First-principles data

When MoHg6 (No. 225) is calculated with DFT-PBEsol, the lattice parameter along the a axis is 8.473 Å, the mass per unit volume is 14.19 g/cc and the average distance from each atom to its closest neighbor is 2.996 Å.
We ran rev-vdW-DF2 on cubic KNbO3 and found that its electron band mass is 0.38 mₑ.
We ran DFT-PBE on Ba2BiTaO6 (Pmm2) (remark: doubtful) and found that its directionally averaged hole effective mass (harmonic mean) is 1.109 mₑ.
When ordered Hf0.25Ti0.75N (No. 123) is calculated with DFT-PBEsol, the lattice parameter along the a axis is 3.052 Å, the lattice constant c is 8.570 Å, the mass per unit volume is 7.864 g/cc and the average distance from each atom to its closest neighbor is 2.086 Å.
We ran vdW-DF-cx on AuCu3Sn4 (No. 10) (-1.5% uniaxial strain along [100]) and found that its cell volume per atom is 19.9 A^3/atom.
When GaScO3 (P3m1) is calculated with PBE+D3(BJ) (remark: without LO-TO splitting), the highest optical phonon frequency at Γ is 709 cm⁻¹.
When ordered In1.5Ga0.5O3 (No. 146) is calculated with DFT-PBE, the cell volume per atom is 12.3 A^3/atom.
When MgZnSnSe4 (No. 82) (+1.5% shear strain between [001] and [100]) is calculated with DFT-PBEsol, the directionally averaged hole effective mass (harmonic mean) is 0.373 mₑ, the strain energy is 0.463 meV per atom and the shearing stress is 0.373 GPa.
We ran DFT (LDA) on Mo4IrPt3 (No. 25) (-2.25% biaxial strain in the (001) plane) and found that its cell volume per atom is 14.0 A^3/atom.
We ran DFT-r2SCAN on ordered WS1.25Se0.75 (No. 6) (+0.5% biaxial strain in the (001) plane) and found that its calculated band-gap energy is 0.90 eV.
When Nb3Si5C4Ge4 (No. 6) is calculated with DFT-PBE, the density of states N(E) averaged over approximately EF ± 0.4 eV is 0.337 states/eV per atom.
We ran DFT-PBEsol on AuAg2CuIn12 (No. 25) (+1.6% biaxial strain in the (100) plane, other dimensions held) and found that its density of states N(E) averaged over approximately EF ± 0.4 eV is 0.365 states/eV per atom and its mean in-plane stress σ∥ (positive = tensile) is 1.676 GPa.
We ran PET-OMAD-S (machine-learned potential) on WHfS4 (No. 65) and found that its incompressibility is 112 GPa.
We ran AM05+U on Mg2ZnO3 (P-3m1) (+1.6% uniaxial strain along [0001]) and found that its calculated smallest valence-to-conduction band gap at the same k-point is 3.591 eV.
We ran revPBE on PdAu (No. 166) and found that its cell volume per atom is 17.0 A^3/atom.
When CuPt-ordered InAlP2 (R3m) is calculated with PET-MAD-S 1.6 (machine-learned potential), the cell volume per atom is 23.0 A^3/atom.
When BiSbSe3 (No. 71) is calculated with MACE-MPA-0 (machine-learned potential), the cell volume per atom is 27.7 A^3/atom.
When Mg2TiSnO6 (No. 146) (-1.2% biaxial strain in the (10-10) plane) is calculated with rigid-ion Morse (force field), the cell volume per atom is 10.8 A^3/atom.
When MoP (P-6m2) (at 2.5 GPa) is calculated with DFT (LDA), the cell volume per atom is 13.9 A^3/atom. As measured, MoP (P-6m2) at ambient pressure has a volume of 14.35 Å³/atom (diffraction).
When 1T-PtSe2 (P-3m1) (at 1.5 GPa) is calculated with PBE+D3(BJ) (remark: without LO-TO splitting), the highest optical phonon frequency at Γ is 218 cm⁻¹.
We ran PET-OMat-S (machine-learned potential) on LuPtGa2 (No. 123) and found that its C44 is 43.71 GPa, its νH is 0.343, its polycrystalline longitudinal sound velocity is 3.553 km s⁻¹, its vt (polycrystal) is 1.736 km s⁻¹ and its Debye temperature derived from elastic moduli is 221.2 K.
When cubic K3Sb (Fm-3m) is calculated with MACE-MPA-0 (machine-learned potential), the lowest zone-center optical phonon frequency (negative if imaginary) is 65.24 cm⁻¹.
When PdMn (P-3m1) is calculated with DFT-PBEsol (remark: doubtful), the cell volume per atom is 12.5 A^3/atom. As measured, PdMn (P4/mmm) has a volume of 14.84 Å³/atom (diffraction).
When CaSi (No. 225) is calculated with DFT-PBE, the mass per unit volume is 2.033 g/cc, the average distance from each atom to its closest neighbor is 3.031 Å, the lattice parameter along the a axis is 6.062 Å and the minimum distance from Ca to any other atom is 3.031 Å. In experiments on CaSi (phase not stated), the density is 2.39 g/cm³ (orthorhombic).
We ran WC on MnRu (No. 221) (remark: doubtful) and found that its density of states N(E) averaged over approximately EF ± 0.2 eV is 0.640 states/eV per atom and its avg. Fermi velocity vF is 4.962 10⁵ m/s.
We ran PET-OMat-S (machine-learned potential) on Co2Pd2Mn (No. 160) (+2.4% biaxial strain in the (0001) plane) and found that its cell volume per atom is 13.8 A^3/atom.
When Cd2SeTe (R3m) (-2% biaxial strain in the (0001) plane) is calculated with DFT-PBE, the lowest zone-center optical phonon frequency (negative if imaginary) is 30.46 cm⁻¹.
When a free-standing 2D crystal of MnGaAlTe4 is calculated with SevenNet-0 (machine-learned potential), the formation energy is -0.24 eV atom⁻¹.
When YIn2AlN4 (No. 139) (at 8 GPa) is calculated with DFT-r2SCAN, the calculated band-gap energy is 0.98 eV.
We ran PBE+D3 on bct Sn (I4/mmm) and found that its cell volume per atom is 27.8 A^3/atom. As measured, Sn (I4/mmm) has a volume of 29.51 Å³/atom (diffraction).
When Sr2TiPbO6 (No. 38) (at 6 GPa) is calculated with DFT-PBE, the electron band mass is 0.53 mₑ.
We ran DFT-r2SCAN on a free-standing 2D crystal of NiO and found that its average distance from each atom to its closest neighbor is 1.910 Å, its thickness between the outermost atoms is 0.000 Å, its lattice parameter along the a axis is 2.701 Å and its Ni-site bond length averaged over the 4 nearest neighbours is 1.910 Å.